First-principles data

In the lab, ScTe (P63/mmc) shows a = 4.097, c = 13.602 Å (293 K, diffraction). In the lab, ScTe (hexagonal, P63/mmc) shows a density of 5.65 g/cm³ (298 K). ScTe in P63/mmc was studied in r2SCAN, where its a equals 4.136 Å, its cell parameter along the c axis equals 13.77 Å, its mass per unit volume equals 5.618 g cm⁻³ and its mean nearest-neighbour (NN) spacing equals 2.923 Å.
In4BP2As3 in R3m was studied in r2SCAN, where its a equals 4.098 Å, its cell parameter along the c axis equals 50.57 Å, its mass per unit volume equals 5.126 g cm⁻³ and its mean nearest-neighbour (NN) spacing equals 2.421 Å.
Hf₃S₄Te₂ in P3m1 was studied in r2SCAN+D3(BJ), where its a equals 3.724 Å, its cell parameter along the c axis equals 18.66 Å, its mass per unit volume equals 6.812 g cm⁻³ and its mean nearest-neighbour (NN) spacing equals 2.611 Å.
MoOs₃ in Pmmn (+0.75% biaxial strain in the (100) plane) was studied in r2SCAN, where its a equals 4.345 Å, its b-axis length equals 5.550 Å, its cell parameter along the c axis equals 4.819 Å, its mass per unit volume equals 19.05 g cm⁻³, its mean nearest-neighbour (NN) spacing equals 2.695 Å and its d_min(Mo–first shell) equals 2.698 Å.
Within r2SCAN+D3(BJ), CH₃N₃O₂Se in P-1 is found to have an a of 5.725 Å, a b-axis length of 6.036 Å, a cell parameter along the c axis of 7.542 Å, a mass per unit volume of 2.400 g cm⁻³, a mean nearest-neighbour (NN) spacing of 1.267 Å and a d_min(N–first shell) of 1.129 Å.
Y₄N₃ in R-3m (at 8 GPa) was studied in r2SCAN, where its a equals 3.424 Å, its cell parameter along the c axis equals 33.74 Å, its mass per unit volume equals 5.781 g cm⁻³, its mean nearest-neighbour (NN) spacing equals 2.350 Å, its d_min(N–first shell) equals 2.318 Å and its distance from N to its farthest first-shell neighbor equals 2.484 Å.
Within r2SCAN, Ba₂FeF₆ in I4/mmm (spins alternating (001) planes) is found to have an a of 4.215 Å, a cell parameter along the c axis of 15.43 Å, a mass per unit volume of 5.386 g cm⁻³ and a mean nearest-neighbour (NN) spacing of 2.271 Å.
HfNbCoSi₂ in C2/m (-3% biaxial strain in the (010) plane) was studied in r2SCAN, where its a equals 9.334 Å, its b-axis length equals 3.930 Å, its cell parameter along the c axis equals 8.914 Å, its mass per unit volume equals 9.010 g cm⁻³, its mean nearest-neighbour (NN) spacing equals 2.383 Å and its d_min(Si–first shell) equals 2.229 Å.
Within r2SCAN, Cu₃AuIn₅Sn₃ in Cm is found to have an a of 9.054 Å, a b-axis length of 9.065 Å, a cell parameter along the c axis of 7.858 Å, a mass per unit volume of 8.296 g cm⁻³, a mean nearest-neighbour (NN) spacing of 2.754 Å and a β (conventional cell) of 125.1 deg.
Hf₄PtPd in P4/mmm (-1.5% biaxial strain in the (001) plane) was studied in r2SCAN, where its a equals 3.234 Å, its cell parameter along the c axis equals 10.91 Å, its mass per unit volume equals 14.77 g cm⁻³, its mean nearest-neighbour (NN) spacing equals 2.861 Å, its d_min(Hf–first shell) equals 2.851 Å and its distance from Hf to its farthest first-shell neighbor equals 3.755 Å.
Within PBEsol, CoCuAl in Imma is found to have an a of 4.593 Å, a b-axis length of 4.707 Å, a cell parameter along the c axis of 6.768 Å, a mass per unit volume of 6.785 g cm⁻³ and a mean nearest-neighbour (NN) spacing of 2.459 Å.
Within r2SCAN, In₃GaTe₂S₂ in F222 (at 6 GPa) (remark: doubtful: the k-mesh, or the interpolation on it, may be too coarse) is found to have an a of 6.849 Å, a b-axis length of 10.39 Å, a cell parameter along the c axis of 10.89 Å, a mass per unit volume of 6.289 g cm⁻³, a d_min(Ga–first shell) of 3.169 Å and a distance from Ga to its farthest first-shell neighbor of 3.425 Å.
PbSnZnTe3 in I4mm was studied in r2SCAN, where its a equals 4.488 Å, its cell parameter along the c axis equals 18.38 Å, its mass per unit volume equals 6.943 g cm⁻³ and its mean nearest-neighbour (NN) spacing equals 2.857 Å.
In the lab, unstrained TeI4 (orthorhombic, Pnma) shows a density of 5.145 g/cm³. TeI4 in I41/amd (+1.2% biaxial strain in the (001) plane) was studied in HSE06+D3, where its a equals 17.56 Å, its cell parameter along the c axis equals 11.80 Å, its mass per unit volume equals 4.639 g cm⁻³, its mean nearest-neighbour (NN) spacing equals 2.849 Å, its d_min(Te–first shell) equals 2.750 Å and its distance from Te to its farthest first-shell neighbor equals 2.758 Å.
Within r2SCAN, SrCa3MgIn3 in R3m (R3m order with 50% unlike pairs) is found to have an a of 5.529 Å, a cell parameter along the c axis of 27.21 Å, a mass per unit volume of 3.987 g cm⁻³ and a mean nearest-neighbour (NN) spacing of 3.320 Å.
Ca2HfNb3Ir4 in C222 (at 6 GPa) was studied in r2SCAN, where its a equals 6.241 Å, its b-axis length equals 10.35 Å, its cell parameter along the c axis equals 6.242 Å, its mass per unit volume equals 10.76 g cm⁻³, its mean nearest-neighbour (NN) spacing equals 2.705 Å and its d_min(Hf–first shell) equals 2.618 Å.
SrPd₂In in Pmma (-1% biaxial strain in the (001) plane) was studied in r2SCAN, where its a equals 5.603 Å, its b-axis length equals 4.424 Å, its cell parameter along the c axis equals 7.277 Å, its mass per unit volume equals 7.647 g cm⁻³, its mean nearest-neighbour (NN) spacing equals 2.790 Å and its d_min(Pd–first shell) equals 2.681 Å.
Within PBEsol, ScCoC in P4₂/mmc (no spin) is found to have an a of 3.531 Å, a cell parameter along the c axis of 6.028 Å, a mass per unit volume of 5.121 g cm⁻³ and a mean nearest-neighbour (NN) spacing of 1.951 Å.
Within PBEsol, SrHfFe4Ge4 in C2/m is found to have an a of 11.06 Å, a b-axis length of 4.051 Å, a cell parameter along the c axis of 7.609 Å, a mass per unit volume of 8.180 g cm⁻³, a mean nearest-neighbour (NN) spacing of 2.442 Å and a β (conventional cell) of 111.7 deg.
Within r2SCAN, YPt₂Sn in P6₃/mmc (-1.5% uniaxial strain along [1-100]) is found to have an a of 4.486 Å, a cell parameter along the c axis of 9.132 Å, a mass per unit volume of 12.34 g cm⁻³, a mean nearest-neighbour (NN) spacing of 2.777 Å, a d_min(Y–first shell) of 2.968 Å and a distance from Y to its farthest first-shell neighbor of 3.098 Å.
Within r2SCAN, NiTlSe in C2/m is found to have an a of 12.66 Å, a b-axis length of 3.558 Å, a cell parameter along the c axis of 5.990 Å, a mass per unit volume of 8.430 g cm⁻³, a mean nearest-neighbour (NN) spacing of 2.459 Å and a β (conventional cell) of 92.75 deg.
In the lab, unstrained IrAl (B2, Pm-3m) shows a = 2.987 Å (Ir-rich, nominal 49 at.% Al, powder metallurgy alloy, XRD). In the lab, unstrained IrAl (Pm-3m) shows a density of 13.709 g/cm³ (X-ray). Within r2SCAN, B2 IrAl in Pm-3m (-0.75% biaxial strain in the (111) plane) is found to have an a of 2.984 Å, a mass per unit volume of 13.69 g cm⁻³, a mean nearest-neighbour (NN) spacing of 2.577 Å, a d_min(Al–first shell) of 2.577 Å, a distance from Al to its farthest first-shell neighbor of 2.607 Å and a strain along the (111) plane normal of 0.544 %.
Hf₂SSeTe₂ in Pmm2 (at 1.5 GPa) was studied in r2SCAN, where its a equals 3.788 Å, its b-axis length equals 12.13 Å, its cell parameter along the c axis equals 7.327 Å, its mass per unit volume equals 7.133 g cm⁻³, its mean nearest-neighbour (NN) spacing equals 2.613 Å and its d_min(Se–first shell) equals 2.512 Å.
Cs₄AsI in R-3m was studied in r2SCAN, where its a equals 6.387 Å, its cell parameter along the c axis equals 30.09 Å, its mass per unit volume equals 3.437 g cm⁻³ and its mean nearest-neighbour (NN) spacing equals 3.645 Å.
TiHfTaSe₆ in P3m1 was studied in r2SCAN+rVV10, where its a equals 3.599 Å, its cell parameter along the c axis equals 18.53 Å, its mass per unit volume equals 7.040 g cm⁻³ and its mean nearest-neighbour (NN) spacing equals 2.604 Å.
Nb₆Co₇ mu phase (-2% uniaxial strain along [0001]) was studied in PBEsol, where its a equals 4.837 Å, its cell parameter along the c axis equals 25.16 Å, its mass per unit volume equals 9.478 g cm⁻³, its mean nearest-neighbour (NN) spacing equals 2.471 Å, its d_min(Nb–first shell) equals 2.553 Å and its distance from Nb to its farthest first-shell neighbor equals 3.080 Å.
Fe2Co2Cu5Au3 in Cm (-0.5% biaxial strain in the (001) plane) was studied in PBEsol, where its a equals 7.015 Å, its b-axis length equals 7.719 Å, its cell parameter along the c axis equals 5.908 Å, its mass per unit volume equals 12.37 g cm⁻³, its mean nearest-neighbour (NN) spacing equals 2.475 Å and its d_min(Co–first shell) equals 2.336 Å.
Within r2SCAN, Ga₅As₂Sb₃ in R3m (-0.75% biaxial strain in the (0001) plane) is found to have an a of 4.180 Å, a cell parameter along the c axis of 51.76 Å, a mass per unit volume of 5.493 g cm⁻³, a mean nearest-neighbour (NN) spacing of 2.526 Å, a d_min(Sb–first shell) of 2.596 Å and a distance from Sb to its farthest first-shell neighbor of 2.658 Å.
When LaPdP (P63/mmc) is measured, a = 4.269, c = 7.909 Å (Ni2In type). LaPdP in P6₃/mmc was studied in PBEsol, where its a equals 4.225 Å, its cell parameter along the c axis equals 7.915 Å, its mass per unit volume equals 7.498 g cm⁻³ and its mean nearest-neighbour (NN) spacing equals 2.673 Å.
Within PBEsol, Fe₂CoNi in P4/mmm is found to have an a of 2.875 Å, a cell parameter along the c axis of 5.308 Å, a mass per unit volume of 8.677 g cm⁻³, a mean nearest-neighbour (NN) spacing of 2.427 Å, a d_min(Fe–first shell) of 2.426 Å and a distance from Fe to its farthest first-shell neighbor of 2.875 Å.
Within PBEsol, Pd₉AuSn₂ in P4/mmm is found to have an a of 3.976 Å, a cell parameter along the c axis of 11.77 Å, a mass per unit volume of 12.43 g cm⁻³ and a mean nearest-neighbour (NN) spacing of 2.778 Å.
Within r2SCAN, MoWSi₄ in P4/nmm is found to have an a of 3.209 Å, a cell parameter along the c axis of 15.62 Å, a mass per unit volume of 8.095 g cm⁻³, a mean nearest-neighbour (NN) spacing of 2.586 Å, a d_min(Mo–first shell) of 2.607 Å and a distance from Mo to its farthest first-shell neighbor of 2.620 Å.